TiBeB (Imma) by r2SCAN+rVV10 → magnetic moment 0.00 μB per atom
LiPSr (Pnma, No. 62) by perturbation theory for the dielectric response (r2SCAN) → electronic permittivity behind the polarons 7.09
B4LiTc (Immm, No. 71) by PBEsol, harmonic → lowest optical phonon at Γ (negative if imaginary) by PBEsol 282 cm⁻¹, highest phonon at Γ without the LO shift by PBEsol 958 cm⁻¹, lowest phonon among the waves that double the cell (negative if imaginary) by PBEsol 115 cm⁻¹, most imaginary phonon (negative, or 0 if there is none) by PBEsol 0 cm⁻¹, top of the phonon spectrum by PBEsol 998 cm⁻¹, mean phonon frequency by PBEsol 524 cm⁻¹
FHLi2O (I4mm, No. 107) by r2SCAN+rVV10 → magnetic moment 0.00 μB per atom
AgBr8 (C2/m) by vdW-DF3-opt2 → magnetic moment 0.00 μB per atom
N4NaTiZr2 (Cmmm, No. 65) by r2SCAN → volume 11.4 Å³ per atom
P3SZr2 (P4mm, No. 99) by PBEsol → lowest plasma frequency of any direction 1.30 eV, highest plasma frequency of any direction 5.66 eV, root-mean-square Fermi velocity 7.74 10⁵ m/s, resistivity times mean free path 19.8 10⁻¹⁶ Ω m², resistivity times mean free path, along the best axis 13.8 10⁻¹⁶ Ω m², resistivity times mean free path, along the worst axis 147.1 10⁻¹⁶ Ω m²
BaSrH3 (P3m1) by r2SCAN → largest atomic moment 0.04 μB, magnetisation 0.06 T, size of the spin polarisation at Fermi level 39 %, lead of parallel spins over the best other order 21.2 meV per magnetic atom
K2O3Sn2 (R-3m, No. 166) by r2SCAN, averaged at 300 K → mean hole mass 12.12 mₑ
potassium bisulfide (KHS) (P21/m, No. 11) by HSE06 → calculated band gap 4.52 eV
WTe2O7 (Pmn21) by r2SCAN+D4 → magnetic moment 0.00 μB per atom
LuMg4O4N (I4/mmm) by a calculation of effective masses (r2SCAN on HSE06's structure, without spin-orbit coupling) (remark: or more) → electron mass in the heaviest direction 50 mₑ, hole mass in the heaviest direction 50 mₑ
CuNaO (I4/mmm, No. 139) by r2SCAN, of the electrons alone, at long wavelengths → refractive index 2.085, birefringence 0.217
alpha-sodium trioxovanadate(V) by r2SCAN+rVV10 → calculated band gap 3.59 eV; vs experiment: band gap 3.1 eV (powder, 295 K, diffuse reflectance)
Cl6CuHoSn (R3, No. 146) by r2SCAN → density 3.71 g/cm³, energy above competing phases 44 meV/atom
S4SiSn2 (C2/c, No. 15) by HSE06 → calculated least direct gap 2.22 eV; vs experiment: S4SiSn2 (monoclinic, P21/c): band gap 2.0 eV